Computed values

We ran PET-MAD-S 1.6 (machine-learned potential) on orthorhombic SnSi<sub>3</sub>C<sub>2</sub>Ge<sub>2</sub> (No. 35) (remark: doubtful: it relaxed to a cell whose proportions differ from the given one's by over 8%) and found that its lowest optical phonon at the zone centre (negative if imaginary) is 109.6 cm⁻¹.
When Cs2LiSbI6 (Fm-3m) is calculated with LDA, the hole mass (harmonic mean over directions) is 0.758 m_e.
We ran PBEsol on a sheet of GeSSe (remark: doubtful) and found that its work function is 5.5 eV.
When rhombohedral ScSbSe<sub>2</sub>Te (No. 160) is calculated with PBE+D3(BJ), the density is 5.649 g/cm³, the mean distance to the nearest neighbour is 2.760 Å, the lattice constant a is 4.010 Å, the lattice constant c is 28.64 Å and the mean distance from the Sc site to its 3 nearest neighbours is 2.640 Å.
We ran EAM (force field) on W6PtAl (P-4m2) (remark: without LO-TO splitting) and found that its highest zone-center phonon frequency is 290 cm-1.
When Na2CuF4 (P21/c) (-1.5% biaxial strain in the (100) plane) is calculated with PBEsol, the largest spin moment on one atom is 0.694 μB, the energy relative to the unstrained cell is 2.109 meV/atom and the mean in-plane stress, positive in tension is -1.365 GPa.
We ran PBE+U on rhombohedral SrCoV<sub>3</sub>O<sub>8</sub> (No. 166) and found that its net magnetic moment is 0.0 μB/atom.
When orthorhombic CdSnO<sub>2</sub> (No. 25) is calculated with PBE+D3(BJ), the lattice constant a is 5.633 Å, the lattice constant b is 5.691 Å, the lattice constant c is 8.251 Å, the density is 6.607 g/cm³ and the mean distance to the nearest neighbour is 2.209 Å.
When rocksalt SnTe is calculated with r2SCAN, the volume is 32 Å³/atom. Experiment gives it a volume of 31.11 Å³/atom (diffraction).
When orthorhombic Ge<sub>3</sub>HfSn<sub>2</sub>S<sub>9</sub> (No. 65) is calculated with PET-OMat-S (machine-learned potential), the formation energy is -0.1 eV/atom.
When CSi3O8 (C2/m) is calculated with MACE-MPA-0 (machine-learned potential) (remark: without LO-TO splitting), the highest zone-center phonon frequency is 1002 cm-1.
We ran PBEsol on LaBiAl2O6 (Fm-3m) (on the lattice of LaYAl2O6) and found that its bulk modulus is 234 GPa.
When cubic perovskite YAlO<sub>3</sub> (No. 221) (at 5 GPa) is calculated with PBEsol, the lattice constant a is 3.645 Å, the density is 5.622 g/cm³, the mean distance to the nearest neighbour is 1.973 Å, the shortest distance from O to its first shell of neighbours is 1.822 Å, the longest distance from O to its first shell of neighbours is 1.822 Å and the change in volume is -2.189 %. Experiment gives YAlO3 (Pnma) at ambient pressure a density of 5.37 g/cm³ (298 K, Ce-activated).
When orthorhombic Cd3SSeTe (#44) (with the lattice vectors of Hg3SSeTe) is calculated with optB88-vdW, the hole mass (harmonic mean over directions) is 0.147 m_e.
We ran PET-MAD-S 1.6 (machine-learned potential) on tetragonal ordered W<sub>0.5</sub>Mo<sub>0.5</sub>O<sub>3</sub> (No. 99) (at 6 GPa) and found that its volume is 13 Å³/atom.
When trigonal NbWSSe<sub>3</sub> (No. 156) is calculated with GFN1-xTB (tight binding), the volume is 18 Å³/atom.
We ran SCAN on tetragonal SrPt<sub>2</sub>As<sub>2</sub> (No. 129) and found that its theoretical band gap is 0.0 eV. When it is measured, the band gap is 0 eV (CaBe2Ge2 type, a metal, no gap).
We ran rev-vdW-DF2 on orthorhombic Ta<sub>2</sub>O<sub>5</sub> (No. 59) ((100) biaxial strain, ε<sub>∥</sub> = -2.25%, ε<sub>⊥</sub> = 0) and found that its theoretical band gap is 2.1 eV. As measured, unstrained Ta2O5 (phase not stated) has a band gap of 3.85 eV (crystalline).
When ZrPt2Se6 (P-3m1) is calculated with GFN1-xTB (tight binding) (remark: doubtful: it relaxed to a cell whose proportions differ from the given one's by over 8%), the density of states within about 0.2 eV of the Fermi level is 0.421 states/eV per atom.
When hexagonal Y<sub>3</sub>Ni<sub>13</sub>B<sub>2</sub> (No. 191) (at 4.5 GPa) is calculated with PBEsol, the net magnetic moment is 0.0 μB/atom. In the lab, Y3Ni13B2 (phase not stated) at ambient pressure shows a saturation moment per atom of 0.0139 μB (5 K, in 5 T, weak ferromagnetism).
When CaPbGe2O6 (P4/mmm) is calculated with PBEsol, the formation energy is -1.9 eV/atom.
We ran PBEsol on Hf2Zr3Ti3N8 (P2/m) (-1.5% biaxial strain in the (001) plane) and found that its volume is 11 Å³/atom.
We ran HSE06@PBE on wurtzite AlAs (P63mc) (on the lattice of GaAs) and found that its theoretical smallest direct gap is 2.541 eV. Experiment gives unstrained AlAs (zincblende, F-43m) a smallest direct gap of 3.02 eV (300 K, earlier measurement quoted from literature).
When orthorhombic SnO<sub>2</sub> (No. 60) (cell parameters taken from TiO<sub>2</sub>) is calculated with PBE, the theoretical smallest direct gap is 2.591 eV. In the lab, SnO2 (Pbcn) shows a band gap of 3.74 eV (film, optical transmission).
When hexagonal Ta<sub>2</sub>MoN<sub>3</sub> (No. 174) (cell parameters taken from Ta<sub>2</sub>NbN<sub>3</sub>) is calculated with PBE, the density of states within about 0.2 eV of the Fermi level is 0.446 states/eV per atom.
When zincblende CdSe (No. 216) (+2% (001) biaxial strain) is calculated with bond-order (force field), the lowest optical phonon at the zone centre (negative if imaginary) is 219.9 cm⁻¹.
When Zr<sub>2</sub>CS MAX phase (No. 194) ((11-20) biaxial strain, ε<sub>∥</sub> = +2.4%, ε<sub>⊥</sub> = 0) is calculated with r2SCAN, the density of states within about 0.2 eV of the Fermi level is 0.205 states/eV per atom, the energy relative to the unstrained cell is 22.09 meV/atom and the mean in-plane stress, positive in tension is 9.073 GPa.
When triclinic Re<sub>2</sub>O<sub>4</sub>Cl<sub>5</sub> (No. 1) (+1.5% (001) biaxial strain) is calculated with PBEsol, the largest spin moment on one atom is 0.719 μB.
When VNbO4 (Cmmm) (+3.6% biaxial strain in the (001) plane) is calculated with PBEsol, the longest distance from Nb to its first shell of neighbours is 2.058 Å and the strain normal to the (001) plane is -2.894 %.
We ran MACE-MPA-0 (machine-learned potential) on ScBiAl2O6 (R3) and found that its formation energy is -2.7 eV/atom.
When tetragonal ThMn<sub>2</sub>Si<sub>2</sub> (No. 139) is calculated with LDA (remark: not the ground state), the net magnetic moment is 0.6 μB/atom.
We ran PBEsol on tetragonal Ba<sub>2</sub>ZrTiO<sub>6</sub> (No. 123) (remark: doubtful) and found that its hole mass (harmonic mean over directions) is 1.176 m_e.